DFT results

In the lab, BaPtGe3 (I4mm) shows a = 4.564, c = 10.234 Å (293 K, diffraction).
Q: What does r2SCAN meta-GGA give for BaPtGe₃ (space group I4mm)?
A: The lattice constant a is 4.598 Å, the lattice constant c is 10.25 Å, the density is 8.438 g/cm³ and the mean distance to the nearest neighbour is 2.717 Å.